Calculated properties

Within evGW0@r2SCAN, SiC (space group P-6m2) (uniaxial strain ∥ [0001]: -3%, transverse dimensions constant) is found to have a computed band gap of 2.46 eV. In experiments on unstrained SiC (α, P63mc), the band gap is 3.1 eV (0 K).
Within mBJ, PbCdSn2Se4 (space group P2/m) (+0.8% biaxial strain parallel to (001)) is found to have a computed band gap of 0.00 eV.
Nb2VCN2 (space group Amm2) was studied in HISS, where its computed band gap equals 0.00 eV.
V6CN2 (space group P312) (lattice parameters set to Ta6CN2 values) was studied in HSE06, where its computed band gap equals 0.00 eV.
Within GW (G0W0@HSE06), NaMoAl2F6 (space group Fm-3m) is found to have a computed band gap of 3.36 eV.
bismuthinite (Bi2S3) was studied in HSE12, where its computed band gap equals 2.26 eV. Experimentally, Bi2S3 (Pnma) has a band gap of 1.3 eV (orthorhombic).
Within BLYP, MoPt4 (space group I4/m) is found to have a computed band gap of 0.00 eV.
AgBi2AsS2 (space group I-4m2) (at 1 gigapascals) was studied in WC, where its computed band gap equals 0.00 eV.
ordered InAs0.75Sb0.25 (space group R3m) was studied in HSE06, where its computed band gap equals 0.00 eV.
ordered InTe0.5Se0.5 (space group P4mm) was studied in WC, where its computed band gap equals 0.00 eV.
Within B3LYP, wurtzite AlN (space group P63mc) is found to have a computed band gap of 6.22 eV. When it is measured, the band gap is 5.9 eV (hexagonal, 293 K).
Within DSH, NiAs-type MgSe (space group P63/mmc) is found to have a computed band gap of 3.77 eV. Experimentally, MgSe (zinc blende, F-43m) has a band gap of 4.05 eV (300 K).
BaGeAs2O8 (space group C2/m) was studied in HSE06, where its computed band gap equals 5.09 eV.
perovskite-type LaRh3B was studied in HSE06, where its computed band gap equals 0.00 eV. Measurements on it find a band gap of 0 eV (a metal, no gap).
Within PBE0+SOC, Rb2PdS2 (space group Immm) (+0.5% strain applied along the [100] axis) is found to have a computed band gap of 2.96 eV.
Within LDA (VWN), B3N2P (space group I-4m2) (+1.5% biaxial strain parallel to (110)) is found to have a computed band gap of 1.02 eV.
Cd2Zn2S3Se (space group Pm) (on the lattice of Mg2Zn2S3Se) was studied in AM05, where its computed band gap equals 1.48 eV.
ZrTiNi2Ge4 (space group P4mm) (at 10 GPa) was studied in rev-vdW-DF2, where its computed band gap equals 0.00 eV.
Within HSE06, scheelite CaWO4 (+2.25% shear deformation between [001] and [110]) is found to have a computed band gap of 5.71 eV.
Within LDA, Pb2SnSSe2 (space group P-3m1) is found to have a computed band gap of 0.00 eV.
w-BN (space group P63mc) was studied in B3LYP, where its computed band gap equals 7.36 eV. Experiment gives BN (h-BN, P63/mmc) a band gap of 5.9 eV (approximate).
Al2BAs3 (space group Imm2) (+0.5% biaxial strain parallel to (100)) was studied in HSE03, where its computed band gap equals 1.25 eV.
Within MS0, Ba2Bi2O2S3 (space group C2/m) is found to have a computed band gap of 1.85 eV.
Ca3Al2Te6 (space group R3) (-2% biaxial strain in the (0001) plane) was studied in r2SCAN (remark: doubtful: it relaxed to a cell whose proportions differ from the given one's by over 8%), where its computed band gap equals 1.50 eV.